C2NbSb, atomically thin sheet, bilayer, one layer rotated by 180°, Sb directly above C | PBE+D3(BJ) (remark: doubtful) | electron affinity χ 5.34 eV
211 MAX phase AlCNb2 | AM05 | density of states within about 0.4 eV of the Fermi energy 0.381 states/eV per atom
Cd2MnNiS4 (space group P3m1), superlattice with 2/2 periodicity | AM05 | calculated band gap 0.00 eV
Al2MoN4W (space group P3m1), superlattice with 1/1 periodicity | SevenNet-l3i5 (machine-learned potential) | isotropic shear modulus μ (Hill approximation) 57.01 GPa | VRH Young's modulus 156.6 GPa | stiffness matrix element C11 266.7 GPa | stiffness matrix element C12 132.7 GPa | stiffness matrix element C13 181.6 GPa | stiffness matrix element C33 406.3 GPa
As2LaRh2Y (space group Pmm2), superlattice with 2/2 periodicity | PET-OMat-S (machine-learned potential) | formation enthalpy -1.09 eV per atom
CrMoN2 (space group P6_3/mmc) | SevenNet-0 (machine-learned potential) | formation enthalpy -0.43 eV per atom
NbSb2 (space group C2/m) | WC | cell volume per atom 22.7 Å³/atom; vs experiment: volume = 22.25 Å³/atom (130 K, diffraction)
AsCd2I2Mn2P (space group P3m1), superlattice with 2/2 periodicity | DFT-PBE (remark: doubtful: differences from other cells or methods may come from unequal k-meshes, smearings or other settings) | density of states within about 0.4 eV of the Fermi energy 0.455 states/eV per atom | electron spin polarization in an energy window around EF -13.56 % | largest local magnetic moment (spin contribution) 3.893 μ_B
AsGaInP (space group Pmm2), superlattice with 3/3 periodicity | DFT-PBEsol | effective mass of electrons 0.03 mₑ
I6KPb2Tl (space group C2/m), superlattice with 2/2 periodicity | DFT-r2SCAN | cell volume per atom 42.6 Å³/atom
tausonite (strontium titanate) | DFT (LDA) | effective mass of electrons 0.54 mₑ; vs experiment: electron mass = 1.5 mₑ (a cyclotron mass, at a low temperature, by quantum oscillations, on electron-doped single crystals)
indium monosulfide (InS), atomically thin sheet, double layer, interlayer rotation 180°, S–S eclipsed across the interface | MS2 | VBM depth below vacuum 6.39 eV
Bi2SSe2, sheet, two layers, parallel, Se over Se | HSE06+D3(BJ) | electron affinity χ 4.88 eV
Al4NiRhRu2 (space group Pmm2) | SCAN | density of states within about 0.4 eV of the Fermi energy 0.255 states/eV per atom
Ag2Ga2SSeTe2 (space group P3m1), superlattice with 2/2 periodicity | DFT-PBEsol | density of states within about 0.4 eV of the Fermi energy 0.374 states/eV per atom
CdMgO4Zn2 (space group P4/mmm), superlattice with 2/2 periodicity | DFT (LDA) | cell volume per atom 10.3 Å³/atom